- MgZn$_{2}$S$_{3}$ (space group P3m1): hybrid DFT (HSE06) calculated band gap 3.51 eV
- germanium carbide (space group P$\bar{6}$m2), -3% biaxial strain in the (0001) plane: GLLB-SC calculated band gap 0.70 eV
- In$_{4}$AlPAs$_{4}$ (space group R3m), -2% uniaxial strain along [11-20]: hybrid DFT (HSE06) calculated band gap 0.87 eV
- Sc$_{2}$HfN$_{3}$ (space group P$\bar{3}$m1): DFT (r2SCAN) calculated band gap 0.00 eV
- ZnHgS$_{2}$ (space group Pmn2$_{1}$), -1.5% biaxial strain in the (001) plane: M06-2X calculated band gap 3.94 eV
- CaSn$_{4}$S$_{5}$ (space group Immm): r²SCAN+rVV10 (remark: doubtful: the gap is so narrow that the bands may be crossed or inverted) calculated band gap 0.11 eV
- La2Y2O4TeSe (space group Amm2), +2% biaxial strain in the (001) plane, other dimensions held: hybrid DFT (HSE06) calculated band gap 2.73 eV
- MgZnGeS$_{4}$ (space group I$\bar{4}$): DD-RSH-CAM calculated band gap 4.18 eV
- Be$_{2}$SSe (space group I$\bar{4}$2d), at 8 GPa: HISS calculated band gap 3.96 eV
- alpha-GeSe (space group Pnma): sX-LDA calculated band gap 1.12 eV [experiment: band gap = 1.2 eV (optical)]
- aluminum monosulfide (space group R$\bar{3}$m): r²SCAN+rVV10 calculated band gap 1.65 eV
- V9Ti2Re (space group Cmmm), +3% biaxial strain in the (010) plane, other dimensions held: hybrid DFT (HSE06) calculated band gap 0.00 eV